Simulation summary

[PET-OMAD-S (machine-learned potential)] NbMo5 in C2/m (remark: without LO-TO splitting): maximum zone-center phonon frequency (no LO-TO splitting) = 259 1/cm
[optB88-vdW] IrLaSbO in P4/nmm: electronic density of states near the Fermi level (within about 0.4 eV) = 0.387 states/eV per atom
[PBEsol] ordered CdSe0.75Te0.25 in Pm, Cl substituting for Se (site 3 of 3), site fraction 1/12: ΔE_sub = 0.33 eV
[r²SCAN+D3(BJ)-ATM] Sc5C in R-3m, P substituting for C, 1 in 4: ΔE_sub = -0.55 eV
[LDA] PbIn2F4 in I4/mmm, ultrathin sheet, 1L: E_form = -2.00 eV/atom
[PBEsol] ordered Cd0.5Mg0.125Zn0.375O in P1: average volume per atom = 13.7 Å³ per atom
[HSE06] Ga5RhZr3 in P31m, neutral Ga on the Zr site, supercell size: 27 atoms: electronic density of states near the Fermi level (within about 0.4 eV) = 0.327 states/eV per atom
[HSE12] HfPtPd2 in Cmcm, neutral Pd vacancy, 32-atom cell: electronic density of states near the Fermi level (within about 0.4 eV) = 0.216 states/eV per atom
[SCAN+rVV10] Ir2Ti(010) in Cmmm, 5.9 Å slab: electronic density of states near the Fermi level (within about 0.2 eV) = 1.016 states/eV per atom
[HSE06] AgInTe2 in I-42d, Ge substituting for In, 12.5% Ge: computed widest gap in the density of states around EF = 0.354 eV, computed HOMO-LUMO gap = 0.000 eV; vs experiment: undoped AgInTe2 (I-42d): band gap = 0.95 eV (300 K, thermal gap)
[MACE-MPA-0 (machine-learned potential)] ZnCuHf(11-20) in P-6m2, 12.8 Å slab: E_surf = 1.54 J/m2
[PBEsol] GaAgSTe(010) in Cc, 4.2 Å slab: computed minimum direct band gap = 2.114 eV
[HSE06] Bi2O2Se (bismuth oxyselenide) in I4/mmm, Fe substituting for Bi, site fraction 1/10: computed widest gap in the density of states around EF = 1.101 eV, computed HOMO-LUMO gap = 1.101 eV, total magnetization of the cell = 5 Bohr magnetons, highest spin magnetic moment among all atomic sites = 4.018 Bohr magnetons
[SevenNet-l3i5 (machine-learned potential)] Fe2O3 in R-3c: average volume per atom = 10.6 Å³ per atom; vs experiment: Fe2O3 (C2/c): volume = 10.07 Å³/atom (293 K, diffraction)
[mBEEF] MgPbS2 in C2/m, (100) surface, 22.5 Å film: E_vac − E_CBM = 2.94 eV
[PBEsol] Sc3Pt2Ag3 in P-62m, (10-10) surface, 18.8 Å film: electronic density of states near the Fermi level (within about 0.2 eV) = 0.678 states/eV per atom
[PBEsol] XA-type CoFe2Si, Rh substituting for Co, site fraction 1/8: ΔE_sub = 0.08 eV
[PBEsol] Sn5Ag(010) in Cmmm, 7.3 Å slab: E_surf = 0.39 J/m2
[HSE06] L12 Ru3Nb, Pb substituting for Ru, site fraction 1/24 (remark: doubtful): ΔE_sub = 0.41 eV
[r2SCAN] ordered Cs0.5Rb0.5Au in Amm2: average volume per atom = 38.2 Å³ per atom
[PET-OMat-S (machine-learned potential)] NiFe2 in Pnma: average volume per atom = 11.4 Å³ per atom
[r2SCAN] cubic perovskite MoBaO3 in Pm-3m, Cd substituting for Mo, site fraction 1/8: electronic density of states near the Fermi level (within about 0.4 eV) = 0.365 states/eV per atom
[PBEsol] Al5NAs3Sb in Cm, Te substituting for As (site 1 of 3), site fraction 1/18: ΔE_sub = 0.53 eV
[N12] PbCdBr2I2 in C2/m, sheet, 3 layers: computed minimum direct band gap = 2.613 eV